DFT results

Task: estimate the r2SCAN+rVV10 result for MgZnSSe (P3m1) (on the lattice of CdZnSSe).
Answer: effective mass of electrons 0.20 mₑ

Task: estimate the PBE+D3 result for sodium lanthanum oxide (NaLaO2) (R-3m).
Answer: effective mass of electrons 0.45 mₑ

Q: What does PBE+D3(BJ) give for aluminum nitride (AlN) (F-43m)?
A: The effective mass of electrons is 0.37 mₑ.

Q: What does non-SCC DFTB+LJ (tight binding) give for hexagonal boron nitride (+0.75% uniaxial strain along [0001])?
A: The effective mass of electrons is 0.58 mₑ.

Q: What does GLLB-SC give for gallium nitride (GaN) (P63/mmc)?
A: The effective mass of electrons is 0.22 mₑ.
Measurements on GaN (wurtzite, P63mc) find an electron mass of 0.2 m_e (at band edge).

Q: What does AM05 give for cubic SrTiO3 (Pm-3m)?
A: The effective mass of electrons is 0.55 mₑ.
Measurements on it find an electron mass of 1.5 mₑ (a cyclotron mass, at a low temperature, by quantum oscillations, on electron-doped single crystals).

Task: estimate the DFT (PBE) result for Al2GaP2As (Imm2) (remark: doubtful).
Answer: effective mass of electrons 0.35 mₑ

Q: What does revPBE give for a sheet of WSSe (+3% uniaxial strain in its plane, at right angles to a shortest lattice vector)?
A: The effective mass of electrons is 0.33 mₑ.

Task: estimate the DFT (PBE) result for Al5P3As2 (R3m) (on the lattice of Ga5P3As2).
Answer: effective mass of electrons 0.33 mₑ

Task: estimate the DFT (PBEsol) result for the cadmium scandium aluminum oxide Cd2ScAl3O8 (R-3m).
Answer: effective mass of electrons 0.31 mₑ

Q: What does WC give for cadmium sulphide (CdS) (P63mc)?
A: The effective mass of electrons is 0.11 mₑ.
Experiment gives CdS (phase not stated) an electron mass of 0.21 m_e (weighted average over directions).

Task: estimate the r2SCAN+D3(BJ) result for a freestanding sheet of Sb2SSeI2 (-1.5% biaxial strain in its plane) (remark: doubtful).
Answer: effective mass of electrons 0.56 mₑ

Task: estimate the PBE+D3(BJ) result for the hafnium tin sulfide HfSnS4 (P-3m1) (at 0.5 GPa).
Answer: effective mass of electrons 0.44 mₑ

Q: What does optB88-vdW give for 3C-SiC (F-43m)?
A: The effective mass of electrons is 0.29 mₑ.
Experimentally, it has an electron mass of 0.31 m_e (zincblende).

Task: estimate the DFT (PBE) result for the copper bismuth niobium oxide CuBiNb2O6 (Pmm2) (remark: doubtful: the gap is so narrow that the bands may be inverted).
Answer: effective mass of electrons 0.42 mₑ

Q: What does DFT (PBEsol) give for the strontium hafnium tin oxide Sr2HfSnO6 (P4/mmm) (at 4 GPa)?
A: The effective mass of electrons is 0.33 mₑ.